With PET-OMat-S (machine-learned potential), we obtain for CoZrH3 (Cmcm) an average volume per atom of 7.9 Å³/atom.
With GGA-PBE, we obtain for ordered GaP0.8Sb0.2 (Cm) an average volume per atom of 22.6 Å³/atom.
Calculations on Ni2B (I4/mcm) with GGA-PBEsol yield an average volume per atom of 8.5 Å³/atom. In experiments on it, the volume is 8.82 Å³/atom (diffraction).
With GGA-PBEsol, we obtain for InAl3AsP3 (Cm) an average volume per atom of 22.1 Å³/atom.
With SevenNet-0 (machine-learned potential), we obtain for L12 Pd3Co an average volume per atom of 14.6 Å³/atom.
With PBE+D3(BJ), we obtain for ordered Hf0.5Ti0.5S2 (P2/m) an average volume per atom of 19.8 Å³/atom.
Calculations on Cu2AsBr (P3m1) with GGA-PBEsol yield an average volume per atom of 19.7 Å³/atom.
With GGA-PBE, we obtain for gamma-MoC an average volume per atom of 10.4 Å³/atom.
Calculations on Pb4AuRh (I422) with GGA-PBEsol yield an average volume per atom of 23.3 Å³/atom.
With GGA-PBEsol, we obtain for HfZrTi2O8 (Imm2) an average volume per atom of 11.4 Å³/atom.
With GGA-PBEsol, we obtain for clinoenstatite-type MgGeO3 an average volume per atom of 10.9 Å³/atom. Experimentally, it has a volume of 10.88 Å³/atom (293 K, diffraction).
With GGA-PBEsol, we obtain for Li2SeO4 (Cmcm) an average volume per atom of 10.9 Å³/atom. When Li2SeO4 (R-3) is measured, the volume is 12.41 Å³/atom (diffraction).
Calculations on ordered Hf0.75Zr0.25N (Pm-3m) with PET-OMat-S (machine-learned potential) yield an average volume per atom of 11.8 Å³/atom.
With GGA-PBE, we obtain for ordered NbMo1.5W0.5 (P3m1) an average volume per atom of 16.5 Å³/atom.
Calculations on ordered W0.5Mo0.5 (Ama2) with r²SCAN yield an average volume per atom of 16.1 Å³/atom.
Calculations on Ba2LaTaO6 (C2/m) with GGA-PBE yield an average volume per atom of 16.6 Å³/atom.
Calculations on geikielite (MgTiO3) (R-3) with LDA yield an average volume per atom of 10.0 Å³/atom. Experimentally, it has a volume of 10.26 Å³/atom (diffraction).
With GGA-PBE, we obtain for Al2GaIn5P8 (Amm2) an average volume per atom of 24.2 Å³/atom.
With GGA-PBEsol, we obtain for Al3In5P3Sb5 (Pm) an average volume per atom of 28.8 Å³/atom.
Calculations on Sc2LaS3 (Immm) with GGA-PBE yield an average volume per atom of 20.4 Å³/atom.
Calculations on CaSeO4 (I41/a) with MACE-MPA-0 (machine-learned potential) yield an average volume per atom of 13.2 Å³/atom.
Calculations on SnGe3Si2N8 (Pm) with PET-MAD-S 1.6 (machine-learned potential) yield an average volume per atom of 12.3 Å³/atom.
With PET-OMat-S (machine-learned potential), we obtain for ordered CsI0.5Br0.5 (P4/mmm) an average volume per atom of 56.0 Å³/atom.
Calculations on ThAl2 (P6/mmm) with GGA-PBEsol yield an average volume per atom of 22.8 Å³/atom. Experiment gives it a volume of 23.13 Å³/atom (diffraction).
With PET-OMat-S (machine-learned potential), we obtain for AlInPSb (P3m1) an average volume per atom of 27.9 Å³/atom.
With GGA-PBE, we obtain for VSe (P63/mmc) (remark: not the ground state) an average volume per atom of 18.2 Å³/atom. In the lab, it shows a volume of 16.59 Å³/atom (diffraction).
Calculations on As2Sb2SeTe5 (Pm) with PET-OMat-S+D3(BJ) (machine-learned potential) yield an average volume per atom of 28.4 Å³/atom.
With GGA-PBE, we obtain for HfGeO4 (Cmmm) an average volume per atom of 11.4 Å³/atom. In experiments on HfGeO4 (I41/a), the volume is 10.34 Å³/atom (diffraction).
With SevenNet-0 (machine-learned potential), we obtain for InAlGa2O6 (R3) an average volume per atom of 10.4 Å³/atom.
Calculations on bct Si (I4/mmm) with GGA-PBE yield an average volume per atom of 21.6 Å³/atom. Experimentally, Si (Fd-3m) has a volume of 20.02 Å³/atom (298 K, diffraction).
Calculations on GeSc2Se2Te2 (Imm2) with SevenNet-0 (machine-learned potential) yield an average volume per atom of 27.0 Å³/atom.
Calculations on Bi2O2Te (I4/mmm) with MACE-MPA-0 (machine-learned potential) yield an average volume per atom of 20.6 Å³/atom.